Simulation summary

Within HSE06 hybrid DFT, Cu2CrO5 (C2/c, No. 15) is found to have a calculated band gap of 2.46 eV.
Experiment gives WCoB (Pnma) a volume of 10.20 Å³/atom (diffraction). WCoB (Pnma, No. 62) was studied in r2SCAN meta-GGA, where its volume equals 10.1 Å³ per atom.